Calculated properties

A neutral Ag vacancy defect (Vac(Ag)) in NiAgAl3 (space group P3m1) (45-atom cell, μ_i = μ_i(pure element)) was studied in r²SCAN+rVV10, where its formation energy E_f equals 0.57 eV.
Within SOGGA, TiNbMoCo (space group F-43m) (remark: doubtful) is found to have a max. atomic spin moment m_s of 0.003 Bohr magnetons.
A (10-10) slab of Zr3IrRh2Zn3 (space group P-62m) (t_film = 12.6 Å) was studied in PBEsol, where its surface energy σ equals 2.04 J m⁻².
Within PBEsol, a neutral P vacancy (site 1 of 2) in Y4P3Se (space group I4/mmm) (32-atom cell, from the pure elements) is found to have a formation energy E_f of 3.72 eV.
Within PBEsol+DMFT, CaRh2In (space group R-3m) is found to have a largest local d moment surviving at long times in the paramagnet of 0.128 Bohr magnetons, a largest instantaneous d-electron local moment of 1.127 Bohr magnetons and a quasiparticle mass enhancement of 1.209.
Within LDA, a (11-20) slab of NiCu4Al2 (space group R3m) (t_film = 5.3 Å) is found to have a work function of 4.20 eV.
A neutral Sr vacancy (next to 4 Sn and 12 Zn) in Sr2Zn5Sn3 (space group P4mm) (30-atom cell) was studied in PBEsol, where its near-Fermi-level density of states (DOS, window half-width ≈ 0.4 eV) equals 0.309 states/eV per atom.
A Cd dopant on an Al site (Cd(Al)) (5-fold site) in andalusite (Al2SiO5) (substitution level 1/8) was studied in mBEEF (remark: doubtful: it includes the strain energy of another functional's geometry), where its substitutional energy equals 8.36 eV.
Within MACE-MPA-0 (machine-learned potential), a (100) slab of LaIr2Ge2 (space group P4/nmm) (t_film = 8.5 Å) is found to have a surface energy σ of 1.22 J m⁻².
A (110) slab of IrCoGe2 (space group P4/mmm) (t_film = 8.2 Å) was studied in PBEsol, where its mean nearest-neighbour distance equals 2.465 Å, its film thickness (nucleus to nucleus) equals 6.460 Å and its min. internuclear distance equals 2.319 Å.
A neutral Zn vacancy defect (Vac(Zn)) (8-fold site) in Ca2Zn3Ga4Sn (space group P-4m2) (cell size N_atoms = 30) was studied in HSE12s, where its near-Fermi-level density of states (DOS, window half-width ≈ 0.4 eV) equals 0.226 states/eV per atom.
A (11-20) slab of Ta2Nb2CN (space group P3m1) (t_film = 7.8 Å) was studied in HSE06, where its theoretical energy gap equals 0.00 eV.
Within r²SCAN, the (110) surface of IrPt4Ni5 (space group P4/mmm) (7.6 Å film) is found to have a near-Fermi-level density of states (DOS, window half-width ≈ 0.2 eV) of 1.005 states/eV per atom, a spin polarization near E_F of -41.63 % and a max. atomic spin moment m_s of 1.137 Bohr magnetons.
rock-salt NaCl (space group Fm-3m) was studied in PBEsol, where its atomic volume equals 22.1 Å^3/atom. Experiment gives it a volume of 21.99 Å³/atom (293 K, diffraction).
Within HSE06, HfNbO4 (space group P-421m) (remark: doubtful: the run may have ended in a false, metastable or unconverged electronic or spin state) is found to have a near-Fermi-level density of states (DOS, window half-width ≈ 0.4 eV) of 0.301 states/eV per atom.
Within vdW-DF-cx, the (11-20) surface of Au2SnSb (space group R3m) (6.2 Å film) is found to have a work function of 4.47 eV.